First-principles data

Formula; Space group; System; Method; Remark; Result; measured
Tl2Ga2SSe3; -; two-dimensional structure; GGA-PBEsol; doubtful; E_vac − E_CBM 5.2 eV; -
TiSi3O8; No. 160; -4.5% uniaxial strain along [1-100], other dimensions held; GGA-PBEsol; -; "mean distance to the closest neighbouring atom 1.633 Å; minimum first-shell distance around Ti 1.779 Å; first-shell Ti bond distance (max.) 1.829 Å"; -
spinel Na2WO4; -; +1.6% biaxial strain in the (001) plane; HSE06@PBE; -; calculated Eg^dir 6.391 eV; -
ZrS; P4/nmm; +2% biaxial strain in the (100) plane; GGA-PBEsol; -; "density of states N(E) averaged over approximately EF ± 0.2 eV 0.610 states/eV per atom; average vF 5.135 10⁵ m/s; E(ε) − E(0) 6.306 meV atom⁻¹; half-trace of the in-plane stress tensor (compression negative) 2.584 GPa"; -
CaCd2S3; No. 65; on the lattice of SrCd2S3; GGA-PBEsol; -; calculated E_gap 0.0 eV; -
osbornite (TiN); -; +1% uniaxial strain along [001], other dimensions held; DFT-LDA; without LO-TO splitting; highest optical phonon frequency at Γ 551 1/cm; -
antiperovskite Mn3PdN; Pm-3m; -; GGA-PBEsol; not the ground state; atomic volume 11 Å³/atom; volume 12.60 Å³/atom (diffraction)
AgCuS2; No. 14; -; GGA-PBE; -; density of states N(E) averaged over approximately EF ± 0.2 eV 0.396 states/eV per atom; -
RbSO2F; No. 11; +2% biaxial strain in the (001) plane; PBEsol+D3; -; "E(ε) − E(0) 2.711 meV atom⁻¹; half-trace of the in-plane stress tensor (compression negative) 1.167 GPa"; -
ZrSiC2; No. 186; -2.25% uniaxial strain along [0001], other dimensions held; r²SCAN; -; "mean distance to the closest neighbouring atom 1.954 Å; minimum first-shell distance around C 1.864 Å; first-shell C bond distance (max.) 2.104 Å"; -
14H-SiC; -; -1.2% biaxial strain in the (0001) plane; PET-MAD-S 1.6 (machine-learned potential); -; "E(ε) − E(0) 5.344 meV atom⁻¹; half-trace of the in-plane stress tensor (compression negative) -6.979 GPa"; -
zinc-blende CdTe; No. 216; -; GGA-PBEsol; -; atomic volume 34 Å³/atom; volume 34.01 Å³/atom (diffraction)
In7As6Sb; No. 160; -; r²SCAN; doubtful: it includes the strain energy of another functional's geometry; formation energy -0.4 eV/atom; -
Si8Ge7C; No. 216; -1% biaxial strain in the (001) plane; GFN1-xTB (tight binding); -; "density of states N(E) averaged over approximately EF ± 0.4 eV 0.182 states/eV per atom; E(ε) − E(0) 1.664 meV atom⁻¹; half-trace of the in-plane stress tensor (compression negative) -1.215 GPa"; -
GeSi5; No. 12; +3.6% biaxial strain in the (100) plane; GGA-PBEsol; -; "E(ε) − E(0) 26.97 meV atom⁻¹; half-trace of the in-plane stress tensor (compression negative) 5.650 GPa"; -
Heusler TiCo2Sn; No. 225; -; GGA-PBE; -; "a-axis length 6.089 Å; ρ 8.370 g/cm^3; mean distance to the closest neighbouring atom 2.636 Å"; a = 6.067 Å (diffraction), density 8.49 g/cm³ (AlCu2Mn type, X-ray density)
Li2TaNbO6; No. 148; +3.6% biaxial strain in the (0001) plane; GW (G0W0@PBE); -; calculated E_gap 3.8 eV; -
Ag2InTaO5; No. 99; -; CHGNet 0.3.0 (machine-learned potential); without LO-TO splitting; highest optical phonon frequency at Γ 819 1/cm; -
delta-MoN; No. 186; +3.6% uniaxial strain along [0001]; GGA-PBEsol; -; calculated E_gap 0.0 eV; unstrained MoN (P63mc): band gap 0 eV (a metal, no gap)
Hf4AlN3; P63/mmc; -; GGA-PBEsol; -; density of states N(E) averaged over approximately EF ± 0.4 eV 0.234 states/eV per atom; -
Zn3S2Se; No. 186; -; WC; -; atomic volume 21 Å³/atom; -
TiTa; No. 65; -1.2% uniaxial strain along [100]; EAM (force field); -; "E(ε) − E(0) 0.527 meV atom⁻¹; σ_uniaxial (tensile > 0) -0.778 GPa"; -
IrMoO4; No. 65; at 15 GPa; GGA-PBE; not the ground state; magnetic moment 0.2 Bohr magnetons per atom; -
Zr2FeSe2S2; No. 8; +1% biaxial strain in the (001) plane, other dimensions held; GGA-PBE; -; "mean distance to the closest neighbouring atom 2.424 Å; minimum first-shell distance around Fe 2.238 Å; first-shell Fe bond distance (max.) 2.501 Å"; -
Ga3AlN3As; Amm2; -; GGA-PBE; -; atomic volume 14 Å³/atom; -
Janus SnSSe; P3m1; +0.5% biaxial strain in the (0001) plane; GW (G0W0@PBE); -; calculated E_gap 1.2 eV; SnSSe (alloy, P-3m1): band gap 1.59 eV (nanostructure, diffuse reflectance)
orthorhombic PdSi; -; -; PET-OMAD-S (machine-learned potential); -; atomic volume 15 Å³/atom; volume 14.65 Å³/atom (diffraction)
YSc4AlN6; Pm; +2.4% shear strain between [001] and [010]; DFT-LDA; doubtful: the gap is so narrow that the bands may be crossed or inverted; calculated E_gap 0.1 eV; -
FeB; No. 62; spins ferromagnetic; PW91; -; "density of states N(E) averaged over approximately EF ± 0.2 eV 0.774 states/eV per atom; DOS spin polarization near EF -76.61 %; max. atomic spin moment ms 1.179 μB"; FeB (Pnma): ordered moment 1.1 μB (for Fe, 4 K, magnetisation)
GaSe; -; two-dimensional structure; RPBE; -; E_vac − E_CBM 3.6 eV; -
MoReS4; -; sheet, +1% uniaxial strain in its plane, at right angles to a shortest lattice vector; GGA-PBE; -; "a-axis length 3.138 Å; b-axis length 5.618 Å; mean distance to the closest neighbouring atom 2.399 Å; separation of the outermost nuclei along the surface normal 3.252 Å; minimum first-shell distance around S 2.386 Å; first-shell S bond distance (max.) 2.475 Å"; -
Mn6IrNi; No. 187; -; GGA-PBE; -; "ρ 10.68 g/cm^3; mean distance to the closest neighbouring atom 2.438 Å; a-axis length 5.102 Å; lattice parameter c 4.006 Å; average nearest-neighbor distance at the 12-coordinate Ni site 2.535 Å"; -